1. rhombohedral Hf₂Nb₂MoC₅ [R3̄m, #166]: DFT-PBEsol calculated band gap 0.00 eV
2. cubic perovskite PbZrO₃: DFT-r2SCAN lowest optical phonon at the zone centre (negative if imaginary) -134.7 cm⁻¹, mean electronic relative permittivity 6.173, long-wavelength refractive index (mean over directions) 2.485, birefringence (extraordinary less ordinary index) 0.000; vs experiment: PbZrO3 (Pbam): electronic permittivity = 4.8, refractive index = 2.16 (at 589 nm, least principal value)
3. tetragonal Bi₂O₂Se [I4/mmm, #139], [001] axis strained by +1.5%, remaining dimensions unchanged: HSEsol calculated smallest direct gap 1.982 eV
4. Ga4Al2N3P3 [P3m1]: SevenNet-l3i5 (machine-learned potential) shear modulus (Hill average) 40.38 GPa, Young's modulus (Hill average) 106.2 GPa, elastic constant C11 132.5 GPa, elastic constant C12 68.43 GPa, elastic constant C13 69.68 GPa, elastic constant C33 195.7 GPa
5. tetragonal YNbO₄ [I4̄m2, #119]: DFT-r2SCAN (remark: doubtful) mean electron effective mass 0.49 m_e
6. monoclinic ScBN₂ [Cm, #8], pressurized to 12 GPa: rev-vdW-DF2 calculated band gap 0.24 eV
7. V3O4 [Fd-3m]: PET-OMat-S (machine-learned potential) (remark: not the ground state) lowest optical phonon at the zone centre (negative if imaginary) -197.2 cm⁻¹
8. monoclinic Sc₅InN₆ [P2/m, #10], ε_biax = +2.4% in the (001) plane: WC calculated band gap 0.34 eV
9. orthorhombic Sb₂Se₅ [Fdd2, #43]: DFT-PBEsol formation energy -0.04 eV/atom
10. tetragonal MgPbBi₂ [P4/mmm, #123], ε_biax = +2.4% in the (001) plane: DFT (LDA) (remark: doubtful) mean Fermi velocity 9.017 10⁵ m/s, energy relative to the unstrained cell 5.406 meV/atom
11. orthorhombic HfMoO₅ [Pmn2₁, #31], pressurized to 4 GPa: revTPSS calculated band gap 0.79 eV
12. NbFeSb [F-43m]: DFT-PBE formation energy -0.33 eV/atom
13. orthorhombic SnWO₅ [Pmc2₁, #26], +1% axial strain in the [001] direction: DFT-r2SCAN hole mass (harmonic mean over directions) 4.914 m_e, energy relative to the unstrained cell 0.179 meV/atom, uniaxial stress, positive in tension 0.361 GPa
14. tetragonal ScP₂S₄I [P4/mmm, #123], pressurized to 1.5 GPa: DFT-r2SCAN change in volume -2.461 %
15. Cd5ZnS6 [Cm]: DFT-PBE mean electron effective mass 0.12 m_e
16. tetragonal Au₄HfS₄ [I4̄2m, #121]: DFT-PBE density 8.677 g/cm³, mean distance to the nearest neighbour 2.509 Å, lattice constant a 5.980 Å, lattice constant c 11.71 Å, mean distance from the Hf site to its 4 nearest neighbours 2.490 Å
17. tetragonal ordered Zn₀.₅Hg₀.₅Te [P4̄m2, #115]: DFT-PBEsol formation energy -0.25 eV/atom
18. tetragonal SnSiTe [P4/nmm, #129], ε_biax = +0.8% in the (001) plane: r2SCAN+rVV10 density of states within about 0.2 eV of the Fermi level 0.377 states/eV per atom, mean in-plane stress, positive in tension 1.080 GPa
19. hexagonal GaP [P6₃mc, #186], pressurized to 10 GPa: GFN1-xTB (tight binding) volume 20.2 Å³/atom; vs experiment: GaP (F-43m) at ambient pressure: volume = 20.24 Å³/atom (diffraction)
20. orthorhombic Co₂CuNi [Cmmm, #65]: revTPSS density of states within about 0.2 eV of the Fermi level 0.982 states/eV per atom, mean Fermi velocity 2.901 10⁵ m/s, spin polarisation near the Fermi level -67.78 %, largest spin moment on one atom 1.694 μB
21. LiMg2Cd3O8 [R3m], on the lattice of LiMg2Mn3O8: LAK density of states within about 0.4 eV of the Fermi level 0.666 states/eV per atom
22. rhombohedral SrAl₂TiO₆ [R32, #155], pressurized to 3 GPa: PBE0 calculated band gap 3.84 eV
23. orthorhombic Rb₂TaNbO₆ [Pmm2, #25], pressurized to 5 GPa: DFT-r2SCAN volume 13.0 Å³/atom
24. GeBi₂Se₄, two-dimensional (2D) nanosheet: DFT-r2SCAN lattice constant a 4.072 Å, mean distance to the nearest neighbour 2.820 Å, height between the outermost atoms 10.75 Å